First-principles data

RbAg3S2 (C2/m), I substituting for S (site 2 of 2), 1 in 12 by DFT-HSE06 → computed widest DOS gap near the Fermi level E_F 1.029 eV, computed E_LUMO − E_HOMO 0.000 eV
Cu6Zn3Sn3S8Se4 (Cm), P substituting for Se (site 4 of 4), 25% P by DFT-HSE06 → computed widest DOS gap near the Fermi level E_F 0.696 eV, computed E_LUMO − E_HOMO 0.000 eV
H6Rb3Rh (#225), Sr(Rb) (6-fold site), 1/12 substitution by TM → computed widest DOS gap near the Fermi level E_F 2.257 eV, computed E_LUMO − E_HOMO 0.000 eV
BaYF5 (C2/c), H substituting for F (2-fold site), 1 in 20 by BLYP → computed widest DOS gap near the Fermi level E_F 5.228 eV, computed E_LUMO − E_HOMO 5.228 eV
C5Si3Ti2 (#119), Hf(Ti), 1/10 substitution by DFT-HSE06 (remark: doubtful: the cell isn't fully relaxed) → computed widest DOS gap near the Fermi level E_F 1.015 eV, computed E_LUMO − E_HOMO 1.015 eV
Pb4SSe2Te (P2/m), neutral Se-on-S antisite, 32-atom cell by DFT-r2SCAN → computed widest DOS gap near the Fermi level E_F 0.482 eV, computed E_LUMO − E_HOMO 0.482 eV
Ag6NbTaTe8 (#115), Pb(Ag) (site 1 of 3), 1/12 substitution by DSH (remark: doubtful: the k-mesh, or the interpolation on it, may be too coarse) → computed widest DOS gap near the Fermi level E_F 0.890 eV, computed E_LUMO − E_HOMO 0.890 eV
CdHg2Te6Zn3 (#8) by DFT-HSE06 → computed widest DOS gap near the Fermi level E_F 1.145 eV, computed E_LUMO − E_HOMO 1.145 eV
RbCO2 (Pbam) by HSE12s → computed widest DOS gap near the Fermi level E_F 5.031 eV, computed E_LUMO − E_HOMO 5.031 eV
strontium tin oxide (SrSnO3) (#74) by DFT-HSE06 → computed widest DOS gap near the Fermi level E_F 3.486 eV, computed E_LUMO − E_HOMO 3.486 eV; vs measured: SrSnO3 (perovskite, Pnma): optical gap 4.06 eV
AuBaS3Sc (#63), V(S)⁰ (3-fold site), cell size N_atoms = 36 by DFT-HSE06 → computed widest DOS gap near the Fermi level E_F 2.143 eV, computed E_LUMO − E_HOMO 2.143 eV
CaF2-type uranium dinitride, O(N), 1/32 substitution by DFT-r2SCAN → computed widest DOS gap near the Fermi level E_F 0.863 eV, computed E_LUMO − E_HOMO 0.000 eV
α-germanium(II) selenide, Co(Ge), 1/16 substitution by DFT-HSE06 → computed widest DOS gap near the Fermi level E_F 1.437 eV, computed E_LUMO − E_HOMO 1.437 eV, total spin magnetic moment of the cell 3 μB, max. atomic spin moment m_s 2.529 μB; vs measured: undoped GeSe (Pnma): band gap 1.2 eV (optical)
As2K2OSc2 (#139), V(O)⁰, cell size N_atoms = 35 by DFT-HSE06 → computed widest DOS gap near the Fermi level E_F 0.458 eV, computed E_LUMO − E_HOMO 0.000 eV
AsGa4In2N5 (#143), V(Ga)⁰ (4-fold site), cell size N_atoms = 36 by DD-r2SCANH (remark: doubtful) → computed widest DOS gap near the Fermi level E_F 0.884 eV
Pb6SnS7 (Immm), neutral Sn-on-Pb antisite (site 3 of 3), 28-atom cell by DFT-HSE06 → computed widest DOS gap near the Fermi level E_F 0.543 eV, computed E_LUMO − E_HOMO 0.543 eV
Ga4As3Sb (Cm), Al substituting for Ga (site 3 of 8), 1 in 24 by DFT-HSE06 → computed widest DOS gap near the Fermi level E_F 0.324 eV, computed E_LUMO − E_HOMO 0.324 eV; vs measured: GaAs0.75Sb0.25 (alloy, F-43m): band gap 1.08 eV (film, 300 K, photoemission)
spinel nickel orthogermanate by DFT-HSE06 → computed widest DOS gap near the Fermi level E_F 3.721 eV, computed E_LUMO − E_HOMO 3.721 eV, max. atomic spin moment m_s 1.737 μB; vs measured: ordered moment 2.2 μB (spinel, for Ni, neutron diffraction)
zinc-blende GaAs (F-43m), Sb substituting for Ga, 1 in 16 by DFT-HSE06 → computed widest DOS gap near the Fermi level E_F 0.514 eV, computed E_LUMO − E_HOMO 0.143 eV; vs measured: undoped GaAs (F-43m): band gap 1.43 eV (bulk)
AsMg2P3Si2 (#5) by DFT-r2SCAN → computed widest DOS gap near the Fermi level E_F 1.568 eV, computed E_LUMO − E_HOMO 1.568 eV
erbium stannate (Er2Sn2O7) (#227) by DFT-HSE06 → computed widest DOS gap near the Fermi level E_F 4.449 eV, computed E_LUMO − E_HOMO 4.449 eV, max. atomic spin moment m_s 2.954 μB
InN7Sc6 (#148), V(N)⁰ (next to 1 In and 5 Sc), cell size N_atoms = 28 by rSCAN → computed widest DOS gap near the Fermi level E_F 0.627 eV, computed E_LUMO − E_HOMO 0.000 eV
Au2Bi2K3Na (#6) by DFT-HSE06 → computed widest DOS gap near the Fermi level E_F 1.073 eV, computed E_LUMO − E_HOMO 1.073 eV
calcium monoaluminate (CaAl2O4) (#11), H(O) (site 3 of 4), 12.5% H substitution by GW (G0W0 from HSE06) → computed widest DOS gap near the Fermi level E_F 5.291 eV